Computed values

Within PBEsol, ordered ZnSe0.2Te0.8 (I-4m2, tetragonal) is found to have a mh* (harmonic average over directions) of 0.194 m0.
Within mBEEF, HfMnRhFe (P4222) is found to have a DOS within ~0.4 eV of EF of 0.693 states/eV per atom, a spin polarization near EF of 36.92 % and a highest spin magnetic moment among all atomic sites of 3.729 Bohr magnetons.
Within HSE06, In2AlP2As (Cm) is found to have an electron effective mass m* of 0.11 m0.
BeAg2SnSe4 (I-42m, tetragonal) (under biaxial strain of +2% in the (001) plane) was studied in r²SCAN, where its unit cell dimension a equals 5.666 angstrom, its cell length c equals 12.40 angstrom, its calculated density equals 5.502 g cm⁻³, its average distance from each atom to its closest neighbor equals 2.414 angstrom, its min. Sn–1NN distance equals 2.592 angstrom and its longest center-to-vertex distance in the Sn coordination polyhedron equals 2.592 angstrom.
FeCo10Ni (Pmm2, orthorhombic) (at 15 GPa) was studied in PBEsol, where its average volume per atom equals 9.9 A^3/atom.
Within r2SCAN+D3(BJ)-ATM, Ca2Ti2SnO8 (C2/m) (-1.5% uniaxial strain along [001]) (remark: doubtful) is found to have an electron effective mass m* of 2.29 m0.
Within r²SCAN, PtZn8 (I4/mmm, tetragonal) (under biaxial strain of +2% in the (001) plane) is found to have an average volume per atom of 14.2 A^3/atom.
TaRh2 (Cmmm, orthorhombic) (under biaxial strain of -0.75% in the (100) plane) was studied in PET-MAD-S 1.6 (machine-learned potential), where its ΔE vs. the undeformed cell equals 1.808 meV atom⁻¹ and its mean in-plane stress (negative in compression) equals -2.481 GPa.
SrLaVO4 (Cmmm, orthorhombic) was studied in HSE06, where its net magnetic moment μ equals 0.29 μB per atom.
Sn3Ge12Si (R3m) (+1.6% biaxial strain in the (0001) plane, other dimensions held) was studied in r²SCAN, where its average distance from each atom to its closest neighbor equals 2.508 angstrom, its min. Si–1NN distance equals 2.412 angstrom and its longest center-to-vertex distance in the Si coordination polyhedron equals 2.588 angstrom.
Within PET-OMat-S (machine-learned potential), SnSi5Ge6 (C222, orthorhombic) is found to have an average volume per atom of 23.1 A^3/atom.
Within N12-SX, LaClAt2 (R3m, rhombohedral) ((0001) plane strained biaxially by +3%, remaining dimensions unchanged) is found to have a computed bandgap energy of 2.84 eV.
Ta3Pt2 (I4/mmm) was studied in SCAN, where its DOS within ~0.2 eV of EF equals 0.688 states/eV per atom.
ordered Hg0.375Zn0.625S0.625Se0.375 (P3m1, trigonal) (under biaxial strain of +1% in the (0001) plane) was studied in MACE-MPA-0 (machine-learned potential), where its average volume per atom equals 24.2 A^3/atom.
Within optPBE-vdW, U2Nb (I4/mmm, tetragonal) is found to have an average volume per atom of 20.3 A^3/atom.
Experiment gives C2H18CdN2O12S2 (P-1) a = 6.911, b = 7.306, c = 7.363 Å (single crystal, 293 K, single-crystal X-ray diffraction, on the paper's own axes). C2H18CdN2O12S2 (P-1, triclinic) (at 1.5 GPa) was studied in rVV10, where its unit cell dimension a equals 6.890 angstrom, its unit-cell parameter b equals 7.126 angstrom, its cell length c equals 7.338 angstrom, its calculated density equals 2.261 g cm⁻³, its average distance from each atom to its closest neighbor equals 1.193 angstrom and its min. Cd–1NN distance equals 2.281 angstrom.